First-principles data

We ran r2SCAN meta-GGA on Ni2OsIr2Pt in P4/mmm and found that its largest site-resolved magnetic moment is 0.81 μ_B, its saturation magnetic polarisation J$_s$ is 0.31 T, its magnitude of the spin polarisation P at the Fermi energy is 35 % and its E(lowest non-FM order) − E(FM) is 12 meV per magnetic atom. When Co2PtCu in R-3m is calculated with r2SCAN meta-GGA (remark: the magnetic order is undecided), the largest site-resolved magnetic moment is 2.07 μ_B, the saturation magnetic polarisation J$_s$ is 0.98 T and the magnitude of the spin polarisation P at the Fermi energy is 43 %. When monoclinic TiP$_4$ in C2/c is calculated with r2SCAN meta-GGA, the largest site-resolved magnetic moment is 0.57 μ_B, the saturation magnetic polarisation J$_s$ is 0.00 T, the magnitude of the spin polarisation P at the Fermi energy is 0.0 % and the E(lowest non-FM order) − E(FM) is -17 meV per magnetic atom. When tetragonal Er$_4$Ni$_2$CdSn in I4/mcm is calculated with r2SCAN meta-GGA (remark: 4f moments left out), the largest site-resolved magnetic moment is 0.02 μ_B and the magnitude of the spin polarisation P at the Fermi energy is 13 %. When SmFe2B2 in Fddd is calculated with r2SCAN meta-GGA (remark: 4f moments left out), the largest site-resolved magnetic moment is 1.45 μ_B, the saturation magnetic polarisation J$_s$ is 0.00 T, the magnitude of the spin polarisation P at the Fermi energy is 0.0 % and the E(lowest non-FM order) − E(FM) is -31 meV per magnetic atom. When orthorhombic EuPdCd in Pnma is calculated with r2SCAN meta-GGA, the largest site-resolved magnetic moment is 6.81 μ_B, the saturation magnetic polarisation J$_s$ is 1.18 T, the magnitude of the spin polarisation P at the Fermi energy is 38 % and the E(lowest non-FM order) − E(FM) is 5 meV per magnetic atom. When Fe2AlB2 in Cmmm is calculated with r2SCAN meta-GGA, the largest site-resolved magnetic moment is 1.56 μ_B, the saturation magnetic polarisation J$_s$ is 0.77 T, the magnitude of the spin polarisation P at the Fermi energy is 77 % and the E(lowest non-FM order) − E(FM) is 15 meV per magnetic atom. In the lab, Fe2AlB2 (Cmmm) shows an ordered moment of 1.19 μB (powder, for Fe, 2 K, saturation magnetization per Fe atom) and a saturation moment per atom of 0.5 μB (orthorhombic AlFe2B2 type, powder, SQUID magnetometry). We ran r2SCAN meta-GGA on cubic Co$_2$ZrGe in Fm$\bar{3}$m and found that its largest site-resolved magnetic moment is 1.21 μ_B, its saturation magnetic polarisation J$_s$ is 0.42 T, its magnitude of the spin polarisation P at the Fermi energy is 100 % and its E(lowest non-FM order) − E(FM) is 140 meV per magnetic atom.